With HISS, we obtain for Sc₅PdIn₄ (space group #123) (remark: doubtful: the average over energy may be far from the value at the Fermi level itself, and can even change the other way) a mean density of states in a window of roughly ±0.2 eV centred on EF of 0.477 states/eV per atom.
With HSE06+D3(BJ), we obtain for Hf₂PtS₂Se₄ (space group #8) a calculated bandgap of 1.48 eV.
Experimentally, Lu2Si2O7 (C2/m) at ambient pressure has an optical gap of 7.15 eV (10 K, exciton peak in synchrotron VUV luminescence excitation). Calculations on thortveitite-type Lu₂Si₂O₇ (at 3 gigapascals) with HSE06 yield a calculated bandgap of 6.58 eV.
In experiments on Pt (Fm-3m), the shear modulus is 62 GPa, the Young's modulus is 168 GPa (isotropic), the C11 is 348.7 GPa (single crystal, 300 K, inelastic X-ray scattering) and the C12 is 250.7 GPa (single crystal, 300 K). With PBEsol, we obtain for face-centered cubic Pt a mean density of states in a window of roughly ±0.2 eV centred on EF of 1.768 states/eV per atom, a mean Fermi speed of 4.373 10⁵ m/s, a modulus of rigidity (Hill average) of 64.84 GPa, a Hill Young's modulus EH of 181.0 GPa, an elastic stiffness coefficient c11 of 358.3 GPa and an elastic stiffness coefficient c12 of 253.6 GPa.
With r2SCAN, we obtain for Sr₄AuIn₃ (space group #25) a volumetric mass density of 5.431 g/cm^3, a mean NN distance of 3.193 Å, a lattice constant a of 4.444 Å, a unit-cell parameter b of 4.957 Å, a c of 12.38 Å and an average of the 2 shortest interatomic distances from the In site of 3.021 Å.
With PBEsol, we obtain for Ta₂Ni₃ (space group #129) (+1% biaxial strain parallel to (001), zero out-of-plane strain) a mean density of states in a window of roughly ±0.2 eV centred on EF of 0.499 states/eV per atom, a strain energy per atom of 4.041 meV/atom and a mean biaxial stress (tension positive) of 4.955 GPa.
With LDA, we obtain for Al₃B₄N₄P₃ (space group #44) (remark: doubtful) a mean density of states in a window of roughly ±0.4 eV centred on EF of 0.138 states/eV per atom.
With rev-vdW-DF2, we obtain for SnGeSe₂ (space group #6) (+1.5% axial strain along [010] at fixed cross-section) a directionally averaged hole effective mass (harmonic mean) of 0.401 m_0, a strain energy per atom of 1.216 meV/atom and a uniaxial stress (+ tensile, − compressive) of 1.088 GPa.
With r2SCAN+rVV10, we obtain for PdAuSb2 (space group P-3m1) (at 2 GPa) a mean density of states in a window of roughly ±0.2 eV centred on EF of 0.387 states/eV per atom and a mean Fermi speed of 8.078 10⁵ m/s.
Calculations on Cu₂Ag (space group #194) with r2SCAN yield an average volume per atom of 13.8 Å^3/atom.
Calculations on Pt7Pb (space group Fm-3m) with vdW-DF (remark: doubtful: the average over energy may be far from the value at the Fermi level itself, and can even change the other way) yield a mean density of states in a window of roughly ±0.2 eV centred on EF of 1.164 states/eV per atom.
Calculations on RuCu₃Ni₅ (space group #119) with PET-OMat-S (machine-learned potential) yield an elastic stiffness coefficient c11 of 95.50 GPa, an elastic stiffness coefficient c12 of 219.0 GPa, an elastic stiffness coefficient c13 of 114.2 GPa, an elastic stiffness coefficient c33 of 148.1 GPa and an elastic stiffness coefficient c44 of 42.28 GPa.
With r2SCAN, we obtain for Si7Ge2Sn5 (space group R3m) a heat of formation of 0.14 eV atom⁻¹.
Calculations on RaAgSF (space group #129) (+1.5% [001] uniaxial strain) with r2SCAN yield a directionally averaged hole effective mass (harmonic mean) of 0.823 m_0, a strain energy per atom of 0.519 meV/atom and a uniaxial stress (+ tensile, − compressive) of 0.600 GPa.
With MACE-MPA-0+D3(BJ) (machine-learned potential), we obtain for BaLuAgS₃ (space group #63) ((001) in-plane biaxial strain of -0.5%) a strain energy per atom of 0.462 meV/atom and a mean biaxial stress (tension positive) of -0.661 GPa.
Experiment gives unstrained SrAl2O4 (P21) a refractive index of 1.649 (at 589 nm, least principal value). With PBEsol, we obtain for SrAl₂O₄ (space group #4) ((010) in-plane biaxial strain of -1%) an E_onset (α = 10 μm⁻¹) of 5.675 eV, a reflectance (589 nm) of 7.745 %, a real refractive index (589 nm) of 1.771, a k (589 nm) of 0.000, a real refractive index (193 nm) of 2.190 and a k (193 nm) of 0.255.
Calculations on In₂Ga₂Te₃Se₃ (space group #8) with PBEsol+D3 (remark: doubtful: the gap is so narrow that the bands may be inverted) yield a directionally averaged hole effective mass (harmonic mean) of 0.420 m_0.
Calculations on Cd₃MgS₂Se₂ (space group #65) (-0.5% [010] uniaxial strain) with PBEsol yield a strain energy per atom of 0.224 meV/atom and a uniaxial stress (+ tensile, − compressive) of -0.571 GPa.
With MACE-MPA-0+D3(BJ) (machine-learned potential), we obtain for SrSc₂HfO₆ (space group #148) a heat of formation of -3.55 eV atom⁻¹.
Calculations on Ca₂LaAuSe₄ (space group #65) with HSE06 yield a calculated minimum direct band gap of 2.328 eV.
With HSE06, we obtain for InGa₄Sb₅ (space group #8) a calculated bandgap of 0.57 eV.
With LAK, we obtain for MnP-type NiSi (space group #62) (strained +5.4% in shear between [001] and [100]) a mean density of states in a window of roughly ±0.2 eV centred on EF of 0.264 states/eV per atom.
Calculations on Sr₄MgO₅ (space group #139) with PBEsol yield a directionally averaged hole effective mass (harmonic mean) of 0.944 m_0.
Calculations on CdAl₂O₄ (space group #111) with B3PW91 yield a calculated minimum direct band gap of 4.416 eV.